Simulation summary

RaTe3 [P-421m], temperature: 300 by Boltzmann equation in r²SCAN+rVV10 => κl,avg (300 K, phonon BTE, r2SCAN) 0.81 W/m-K, lattice thermal conductivity along the least conductive direction at 300 K (BTE, r2SCAN) 0.78 W/m-K, ratio of κL in the most conductive direction to that in the least conductive at 300 K (Boltzmann transport, r²SCAN) 1.15, mean phonon Γ/ω at 300 K (r2SCAN BTE) 2.80 %, fraction of the phonon thermal conductivity carried by interband tunneling at 300 K (r2SCAN BTE) 7.98 %
monoclinic metaboric acid (100) surface [C2] by r2SCAN => γ_surf 0.2 J/m²
Cu2Te [Fm-3m] by r²SCAN+D4 => computed band gap 0.3 eV; vs lab value: Cu2Te (phase not stated): optical gap = 1.08 eV
LaIrAs [I41md] by r2SCAN => E_f -1.2 eV atom⁻¹
tetragonal ordered Ga₀.₂Al₀.₈N [I-4m2], temperature: 300, grain: 20 by r2SCAN => largest eigenvalue of κ_lat (r2SCAN, phonon BTE, T = 300 K) 152.98 W/m-K, average lattice thermal conductivity κL at 300 K without isotope scattering (Boltzmann transport equation, r2SCAN) 127.09 W/m-K, proportion of heat-carrying phonon scattering due to four-phonon interactions in an r2SCAN BTE calculation at 300 K 2.0 %, thermal-conductivity-weighted median phonon mean free path at 300 K from r2SCAN BTE calculations 135.7 nm, a-axis lattice thermal conductivity at 300 K (r2SCAN, phonon BTE) 152.98 W/m-K, κph(300 K) parallel to b from the Peierls–Boltzmann equation at the r²SCAN level 152.98 W/m-K
trigonal LaMg₂NbN₄ [P3₁21] by r2SCAN => magnetic moment per atom 0.0 μB per atom
orthorhombic Na₈CaPd [Cmcm] by r2SCAN => crystal density 1.58 g/cm^3, decomposition energy (negative if stable) 14 meV atom⁻¹, cohesive energy 1.60 eV atom⁻¹, electronic DOS g(EF) 0.42 per eV per atom
trigonal HgMoAsPSe₂ [P3m1], no spin by r²SCAN+rVV10 => average volume per atom 22 Å3/atom
monoclinic Li₃ScAt₆ [C2/m], wavelength: 193 by HSE06 => 193 nm refractive index calculated with the HSE06 hybrid functional 2.40, birefringence at 193 nm from the HSE06 band structure 0.132
monoclinic LiMgTi₂TaC₂O₃ [P2₁/m] by r2SCAN => bulk modulus K 179 GPa
orthorhombic HgGaAlGeAs₄ [P222] by r2SCAN => E_f -0.2 eV atom⁻¹
alpha-germanium telluride by r²SCAN+D4 => computed band gap 0.6 eV; vs lab value: band gap = 0.6 eV (distorted rock salt)